1. Mn3Pt (Pm-3m): HISS calculated band gap 0.00 eV [expt.: Mn3Pt (cubic L1_2, Pm-3m): band gap 0 eV (metallic, no gap)]
2. RbHS (Cmcm), relaxed at 3 GPa from an Ama2 cell: DFT-HSE06 calculated band gap 4.45 eV
3. Ga2TeS (P-3m1): HSE06+D3 calculated band gap 1.52 eV
4. In3Ga2P2As3 (R3m): PBEsol0 calculated band gap 1.38 eV
5. MgZn3Hg2O6 (Pm): DFT-HSE06 calculated band gap 2.26 eV
6. Ag3NbSe2Te2 (Cmm2): DFT-PBEsol calculated band gap 1.03 eV
7. ordered Ge3.5Si1.5C2 (R3m): rev-vdW-DF2 calculated band gap 0.00 eV
8. CaBe3 (P63/mmc): mBEEF calculated band gap 0.00 eV
9. MgZnSe2 (P-4m2), 1 + 1 superlattice: DFT (LDA) calculated band gap 1.78 eV
10. TiGe2O6 (P-31m), lattice fixed to that of TiSn2O6: r2SCANh calculated band gap 2.47 eV
11. OsAlO4 (P21/c): DFT-HSE06 (remark: doubtful) calculated band gap 0.78 eV
12. β-WB: LDA (VWN) calculated band gap 0.00 eV [expt.: band gap 0 eV (β, orthorhombic Bf CrB-type, metallic, no gap)]
13. Al2BP3 (Imm2), (001)-plane biaxial strain: +0.75%: DFT-HSE06 calculated band gap 1.60 eV
14. wolframite-type InVO4 (P2/c): DFT-HSE06 calculated band gap 3.11 eV
15. TiTaAl2 (P2/m): DFT-HSE06 calculated band gap 0.00 eV
16. Cu2MnGeSe3Te (Cm): HSEsol calculated band gap 0.91 eV
17. ordered Mo0.625W0.375 (P4/mmm): DFT-PBEsol calculated band gap 0.00 eV
18. NiAu2In (P4/mmm): vdW-DF2 (remark: doubtful: it relaxed to a cell whose proportions differ from the given one's by over 8%) calculated band gap 0.00 eV
19. Mg6TiNb2Pb3 (C2/m): DFT-PBEsol calculated band gap 0.00 eV
20. NbSbP2O10 (P4mm), +0.8% biaxial strain in the (001) plane: DFT (LDA) calculated band gap 1.27 eV
21. CsSnSb (R3m): DFT-PBEsol calculated band gap 0.26 eV
22. ZrAuIn (F-43m): WC calculated band gap 0.46 eV
23. SrPb2Bi (P4/mmm), +0.8% biaxial strain in the (110) plane: OFR2 calculated band gap 0.00 eV
24. K2NiF4-type Rb2MnF4: HISS calculated band gap 5.93 eV
25. AlSiP (P3m1): DFT-HSE06 calculated band gap 1.68 eV
26. Ag2ZnSnS3Te (Cm): DFT-HSE06 calculated band gap 0.94 eV
27. Ti2Nb4CN5 (P3m1): DFT-PBEsol calculated band gap 0.00 eV
28. VSb2 (I4/mcm), lattice fixed to that of FeSb2: HISS calculated band gap 0.00 eV
29. NiCuIn4 (P4/mmm), on the lattice of NiAuIn4: DFT-r2SCAN calculated band gap 0.00 eV
30. Cd2GeSiN4 (I-4), lattice fixed to that of Zn2GeSiN4: DFT-HSE06 calculated band gap 3.28 eV
31. HfCr2SiC4 (P3m1): TPSS calculated band gap 0.00 eV
32. KTl2TaO4 (Cm), (001)-plane biaxial strain: -1.5%: DD-RSH-CAM calculated band gap 4.67 eV